## O3-type NaCrS2, Ni atom occupying a Cr lattice site, 1 in 7
PBE+U results
net spin moment of the cell: 19 μB
largest spin moment on one atom: 3.199 μB

## HfNbW4Zr2Si8 in Pm, no. 6
PET-OMat-S (machine-learned potential) results
formation energy: -0.4 eV/atom

## HfTiSi4 in F222, no. 22, Zr atom occupying a Hf lattice site, 1 in 6
PBEsol results
lattice constant a: 4.891 Å
lattice constant b: 8.370 Å
lattice constant c: 8.707 Å
mean distance from the doped site to its 10 nearest neighbours: 2.737 Å
change in volume per atom: 0.297 %

## IrNi3GeSi3 in Pm, no. 6, Al atom occupying a Si lattice site (next to 2 Ge, 1 Ir and 5 Ni), 1 in 12
r²SCAN results
remark: doubtful: it includes the strain energy of another functional's geometry
substitution energy: -0.1 eV

## LiRuGa2 in Fm-3m, (110) surface, 4.3 Å film
PBE results
mean distance to the nearest neighbour: 2.563 Å
distance between the film's outermost nuclei: 2.827 Å
shortest distance between two atoms: 2.490 Å

## SbGaSe2Te in R3m, no. 160
PBE+D3(BJ) results
density of states within about 0.2 eV of the Fermi level: 0.157 states/eV per atom

## Sr2ZrNbO6 in Fm-3m
PBE results
density of states within about 0.4 eV of the Fermi level: 0.208 states/eV per atom

## Li2PdH4 in I4/mmm, no. 139, (101) facet, 14.7 Å film
SCAN results
electron affinity: 3.7 eV

## Be2Co4GaGe in R-3m, no. 166, (11-20) facet, 3.8 Å film
PBEsol results
density of states within about 0.2 eV of the Fermi level: 1.634 states/eV per atom

## GeCSi10 in Cm, no. 8
PBE results
bulk modulus: 95 GPa

## Y2Sc5N7 in C2/m, no. 12
PET-MAD-S 1.6+D3(BJ) (machine-learned potential) results
formation energy: -2.2 eV/atom

## In2SeS in R3m, no. 160, 2D sheet, 4 layers
PBE+D3 results
remark: doubtful
electron affinity: 4.6 eV

## HfTa4C5 in C2/m, no. 12, (100) facet, 4.6 Å film
r²SCAN results
remark: doubtful: it includes the strain energy of another functional's geometry
surface energy: 4.0 J/m2

## Sr2AlInSn2 in P63mc, no. 186
LAK results
remark: doubtful: it includes the strain energy of another functional's geometry
energy of mixing from SrInSn and SrAlSn in the P63/mmc structure: 13.12 meV/atom

## GeSnSiN4 in I212121, no. 24
SevenNet-l3i5 (machine-learned potential) results
bulk modulus: 176 GPa

## rock-salt HfN in Fm-3m, (001) surface, 6.8 Å film
RPBE results
work function: 2.1 eV
measured: HfN (Fm-3m): work function = 3.7 eV

## TaSiC2 in P3m1
PBE results
lattice constant a: 3.217 Å
lattice constant c: 5.551 Å

## Cu6AlSn in Pmm2, no. 25
PBE results
density of states within about 0.4 eV of the Fermi level: 0.292 states/eV per atom
highest zone-centre vibration of the computed cell: 277.5 cm⁻¹

## SnSi3Ge4 in P3m1, no. 156, neutral missing Si atom (site 1 of 3), 32-atom cell
PBEsol results
mean outward shift of the defect site's first shell of neighbours: -0.143 Å
largest shift of a host atom: 0.549 Å

## WTi3C4 in R-3m, neutral C vacancy (next to 3 Ti and 3 W), 32-atom cell
PBEsol results
density of states within about 0.4 eV of the Fermi level: 0.272 states/eV per atom

## chalcopyrite CdGeP2 in I-42d, no. 122, (110) facet, 6.1 Å film
r²SCAN results
electron affinity: 4.9 eV
measured: CdGeP2 (chalcopyrite, I-42d): electron affinity = 3.98 eV

## Ta3VO10 in Amm2, no. 38, Hf atom occupying a Ta lattice site (site 3 of 3), 1 in 9
r²SCAN+rVV10 results
net spin moment of the cell: 1 μB
largest spin moment on one atom: 0.235 μB

## TiCuAl in P3m1
PBE results
formation energy: -0.1 eV/atom

## Hf3Zr2C5 in Immm, no. 71, (010) facet, 6.9 Å film
SevenNet-l3i5 (machine-learned potential) results
surface energy: 1.9 J/m2

## M'-YTaO4 in P2/c, no. 13
HSE06@PBE results
calculated widest gap near the Fermi level: 5.936 eV
calculated gap between filled and empty levels: 5.936 eV
measured: optical gap = 5.1 eV (at an unstated temperature, from absorption and luminescence, on a powder)

## MgZnO2 in P4/mmm, no. 123
LDA results
calculated widest gap near the Fermi level: 1.712 eV
calculated gap between filled and empty levels: 1.712 eV
measured: MgZnO2 (alloy, P63mc): band gap = 4.5 eV (film)

## wurtzite GaP in P63mc, no. 186, (11-20) facet, 5.7 Å film
rSCAN results
calculated band gap: 1.3 eV
measured: GaP (wurtzite, P63mc): band gap = 2.13 eV (nanostructure, 4 K)

## L10 NiPd
LDA results
remark: doubtful: it includes the strain energy of another functional's geometry
energy of mixing from Ni and Pd in the Fm-3m structure: 45.22 meV/atom

## WMoC2 in P-3m1, (10-10) surface, 10.1 Å film
PBE results
surface energy: 2.3 J/m2

## In2AsSb in P3m1, no. 156, neutral Sb-on-In antisite (next to 1 As and 3 Sb), 36-atom cell
HSEsol results
largest spin moment on one atom: 0.002 μB

## PtCuSn2 in P-3m1, no. 164, (10-10) facet, 14.1 Å film
RPBE results
remark: doubtful: the k-mesh, or the interpolation on it, may be too coarse
density of states within about 0.2 eV of the Fermi level: 0.389 states/eV per atom

## HfC in P63mc
PBEsol results
lattice constant a: 3.761 Å
lattice constant c: 9.245 Å